Calculated properties

| crystal | space group | system | theory | remark | calculated band gap [eV] | experiment |
|---|---|---|---|---|---|---|
| Cu3Mg16O19 | P1 | - | r2SCAN+U | - | 1.70 | - |
| Mg9Zn2As4Te5 | R-3m | - | HSE06 | - | 1.40 | - |
| Cu3ISn4 | P-3m1 | - | r2SCAN+rVV10 | - | 0.00 | - |
| Ga24In8NP31 | P1 | - | r2SCANh | - | 1.90 | - |
| IrK4LiSn9 | I4mm | - | r2SCAN+rVV10 | - | 0.82 | - |
| RaZrS3 | Pnma | - | DD-r2SCANH with spin-orbit coupling | - | 1.74 | - |
| La5Sc3Ti3O18 | P-1 | - | r2SCAN | - | 3.32 | - |
| Lu15O48PbTcW7 | P1 | - | r2SCANh | - | 1.39 | - |
| Ba3HfO5 | Amm2 | - | r2SCAN | - | 3.16 | - |
| CdZnBe2Te4 | Pmn21 | - | HSE06 | - | 2.41 | - |
| B3FO5Sr | P21 | - | HSE06 | - | 8.94 | - |
| Ge24MoSbSn7Te31 | R3m | - | HSE06 | - | 0.12 | - |
| BaMn2O12Sr3Ti2 | P-4m2 | - | r2SCAN | - | 1.75 | - |
| CsHf2N3 | P63/mmc | - | HSE06 | - | 2.08 | - |
| CoGa2Nb9O48Sc9Ta3 | P2 | - | HSE06 | - | 4.11 | - |
| S9V5 | Pnma | - | HSE06 | - | 0.00 | - |
| In3AsTe3 | Cm | - | r2SCANh | - | 0.49 | - |
| BaCaH4 | P21/m | - | HSE06 | - | 3.14 | - |
| AgIrO3 | Pmma | - | r2SCANh | - | 0.00 | - |
| WO3 (tungsten trioxide) | Pnma | - | HSE06 | - | 3.01 | WO3 (phase not stated): band gap = 2.6 eV (direct) |
| Cd2ClP | Pna21 | - | r2SCAN+rVV10 | - | 1.54 | - |
| Cu2BeSiTe4 | I-4 | - | HSE06 | - | 1.36 | - |
| BiC3GaTi4 | R3m | - | r2SCAN | - | 0.00 | - |
| CaLaIrSn | Pnma | - | r2SCAN | - | 0.00 | - |
| PbSn7Te8 | Fm-3m | - | HSE06 | without spin-orbit coupling | 0.20 | - |
| Ag2CdGeS4 | Pna21 | - | r2SCANh | - | 2.00 | band gap = 2.32 eV (UV/vis/NIR diffuse reflectance) |
| GeRu4Si5 | Pca21 | start: r²SCAN | GW (G0W0 from r2SCAN) | - | 1.03 | - |
| BeSnP2 | I-42d | - | HSE06 | - | 1.62 | - |
| κ-Ga2O3 | Pna21 | - | HSE06 | - | 4.29 | band gap = 4.9 eV (κ) |
| Cs2MgS3 | P21/c | - | HSE06 | - | 3.44 | - |
| BiCaF6K | Cmcm | - | HSE06 | - | 5.96 | - |
| O3RaSn | P63/mmc | - | r2SCAN+rVV10 | - | 2.26 | - |